{"formula": "RbBeI3", "sg": "C2/m", "xc": "PBEsol", "volume [Å3/atom]": 37.7}
{"formula": "V2Al3", "sg": "Cmcm", "xc": "PET-MAD-S 1.6 (machine-learned potential)", "volume [Å3/atom]": 14.5}
{"formula": "Ba3TaTi2O9", "sg": "P-3m1", "xc": "r2SCAN", "volume [Å3/atom]": 13.1}
{"formula": "TaNb₄Se₄", "sg": "I4/m", "xc": "PBEsol", "volume [Å3/atom]": 18.3}
{"formula": "CaAg2TeSe4", "sg": "Imma", "xc": "PBEsol", "volume [Å3/atom]": 22.8}
{"formula": "SrGaBi", "sg": "Pnma", "xc": "MACE-MPA-0 (machine-learned potential)", "volume [Å3/atom]": 32.5}
{"formula": "Ge₂STe", "sg": "P2₁/m", "xc": "MACE-MPA-0 (machine-learned potential)", "volume [Å3/atom]": 24.5}
{"formula": "Ag₃InSn₂", "sg": "Cmcm", "xc": "PET-MAD-S 1.6 (machine-learned potential)", "volume [Å3/atom]": 22.4}
{"formula": "PrAsO4", "sg": "I41/a", "xc": "MACE-MPA-0+D3(BJ) (machine-learned potential)", "volume [Å3/atom]": 13.1}
{"formula": "InAlGaP3", "sg": "Cm", "xc": "GFN1-xTB (tight binding)", "volume [Å3/atom]": 23.7}
{"formula": "Ba₂SrTi₂O₇", "sg": "Cmmm", "xc": "SevenNet-0 (machine-learned potential)", "volume [Å3/atom]": 14.2}
{"formula": "CaGe2As2", "sg": "R-3m", "xc": "r2SCAN+rVV10", "volume [Å3/atom]": 22.2}
{"formula": "Ni₇AgAu₄In₄", "sg": "P-43m", "xc": "PBEsol", "volume [Å3/atom]": 14.6}
{"formula": "Ir₃Co₄", "sg": "I4/mmm", "xc": "PBEsol", "volume [Å3/atom]": 12.1}
{"formula": "Cd2HgSSe2", "sg": "P3m1", "xc": "LDA", "volume [Å3/atom]": 26.7}
{"formula": "Ti2TaMn3", "sg": "P4/mmm", "xc": "SevenNet-0 (machine-learned potential)", "volume [Å3/atom]": 13.6}
{"formula": "Ti4InBiN2", "sg": "P-6m2", "xc": "r2SCAN", "volume [Å3/atom]": 15.0}
{"formula": "Cr₄AgZnTe₈", "sg": "F-43m", "xc": "PBEsol", "volume [Å3/atom]": 25.5}
{"formula": "Nb₁₁W", "sg": "Immm", "xc": "PET-OMat-S (machine-learned potential)", "volume [Å3/atom]": 18.1}
{"formula": "Y₃CuGa₂Al₃", "sg": "P-62m", "xc": "PBEsol", "volume [Å3/atom]": 19.3}
{"formula": "VAu", "sg": "P2₁/m", "xc": "MACE-MPA-0 (machine-learned potential)", "remark": "doubtful", "volume [Å3/atom]": 15.7}
{"formula": "CsGeSb", "sg": "Cmc21", "xc": "r2SCAN", "volume [Å3/atom]": 36.6}
{"formula": "Tl₂InWO₃F₃", "sg": "R3", "xc": "r2SCAN", "volume [Å3/atom]": 18.9}
{"formula": "NaNi₂In₂", "sg": "P-1", "xc": "HISS", "volume [Å3/atom]": 19.7}
{"formula": "Cu₅AgZnO₈", "sg": "Immm", "xc": "PBEsol", "volume [Å3/atom]": 12.6}
{"formula": "Ru₂Co₂NiAl₅", "sg": "Amm2", "xc": "r2SCAN", "volume [Å3/atom]": 12.3}
{"formula": "CaMgAgInSe4", "sg": "I-4", "xc": "PET-MAD-S 1.6 (machine-learned potential)", "volume [Å3/atom]": 29.2}
{"formula": "Zr3Co4Ge4", "sg": "Immm", "xc": "HSE06", "volume [Å3/atom]": 14.6}
{"formula": "Pb₂ZnO₂Cl₂", "sg": "C2/m", "xc": "rev-vdW-DF2", "volume [Å3/atom]": 20.2}
{"formula": "NbV₃Rh₄In₂", "sg": "Amm2", "xc": "PBEsol", "volume [Å3/atom]": 15.1}
{"formula": "BaPbHgO₂Br₂", "sg": "Cm", "xc": "HSE06", "volume [Å3/atom]": 25.6}
{"formula": "Be₂Y₂SiO₇", "sg": "P-42₁m", "xc": "r2SCAN", "volume [Å3/atom]": 10.5, "experimental value": "volume 10.50 Å³/atom (diffraction)"}